DFT results

Task: estimate the SevenNet-l3i5 (machine-learned potential) result for FeB-type LaSi (space group Pnma).
Answer: mean atomic volume 25.6 Å3/atom
In the lab, it shows a volume of 25.16 Å³/atom (diffraction).

Task: estimate the DFT-PBEsol result for a (110)-oriented surface of Al2CuNi (space group P4/mmm) (10.2 Å slab).
Answer: calculated bandgap 0.00 eV

Q: What does DFT-PBE give for NbTiO4 (space group I-4m2)?
A: The mean atomic volume is 12.6 Å3/atom.

Q: What does DFT-PBE give for Ir3Ni2PtCu3 (space group P31m)?
A: The magnetic moment is 0.24 μ_B/atom.